Calculated properties

Compound & Space group & Case & Functional & Remark & Result & observed \\
\hline
hexagonal AuRb & P-6m2, No. 187 & lattice fixed to that of CsAu & DD-r2SCANH & - & calculated lowest direct band-gap energy E$_{dir}$ 3.835 eV & - \\
HfPtNiZn & F-43m & -1% biaxial strain in the (111) plane & WC & - & density of states within about 0.2 eV of the Fermi energy 0.562 states/eV per atom; ⟨v$_{F}$⟩ 5.109 10⁵ m/s & - \\
tetragonal SnInPt$_{2}$ & P4/mmm, No. 123 & - & PET-OMAD-S (machine-learned potential) & - & formation enthalpy -0.3 eV per atom & - \\
cubic ordered Ba$_{0.5}$Sr$_{0.25}$Ca$_{0.25}$ & F-43m, No. 216 & - & MACE-MPA-0 (machine-learned potential) & - & frequency of the lowest Γ-point optical mode (negative values denote imaginary frequencies) 64.44 cm^-1 & - \\
triclinic CuC$_{2}$N$_{2}$Se$_{2}$ & P-1, No. 2 & - & TASK & - & largest atomic spin magnetic moment 0.474 μ_B & - \\
trigonal K$_{2}$Rb$_{3}$CsAs$_{2}$ & P3m1, No. 156 & - & DFT (PBEsol) & - & mean atomic volume 40 Å³ per atom & - \\
cubic Cr$_{3}$Si & Pm-3n, No. 223 & biaxially strained by -1.2% in the (001) plane & HSE06 hybrid DFT & - & mean atomic volume 11 Å³ per atom & unstrained Cr3Si (Pm-3n): volume = 11.81 Å³/atom (diffraction) \\
orthorhombic NbHf$_{2}$VC$_{4}$ & Cmmm, No. 65 & - & HSE06 hybrid DFT & - & calculated band gap 0.0 eV & - \\
Ti2PtAl3 & P3m1 & - & DFT (PBEsol) & - & calculated band gap 0.0 eV & - \\
tetragonal NiAuMn & I4mm, No. 107 & - & HSE06 hybrid DFT & not the ground state & calculated band gap 0.0 eV & - \\
trigonal Li$_{2}$Pt$_{3}$ & P-3m1, No. 164 & lattice fixed to that of Pt$_{3}$Ag$_{2}$ & DFT-LDA & - & density of states within about 0.2 eV of the Fermi energy 0.484 states/eV per atom & - \\
tetragonal BeCN$_{2}$ & I-4m2, No. 119 & - & HSE06 hybrid DFT & - & calculated band gap 5.0 eV & - \\
cubic AlMgPt$_{6}$ & Fm-3m, No. 225 & - & r2SCAN meta-GGA & - & frequency of the lowest Γ-point optical mode (negative values denote imaginary frequencies) 50.10 cm^-1 & - \\
rhombohedral Ti$_{2}$BTe & R-3m, No. 166 & - & PET-OMat-S (machine-learned potential) & - & elastic tensor component C$_{44}$ 81.70 GPa; Voigt-Reuss-Hill Poisson ratio ν$_{VRH}$ 0.242; polycrystalline longitudinal sound velocity 6.023 km s⁻¹; speed of sound (shear waves, polycrystal) 3.512 km s⁻¹; Debye temperature from elastic wave velocities 456.8 K & - \\
orthorhombic ordered Mg$_{0.5}$Hg$_{0.5}$S & Pmn2$_{1}$, No. 31 & - & TPSS & - & direction-averaged hole mass m$_{h}$ (harmonic mean) 0.960 mₑ & - \\
orthorhombic PtRh$_{2}$V & Ama2, No. 40 & - & HSE06 hybrid DFT & - & mean atomic volume 14 Å³ per atom & - \\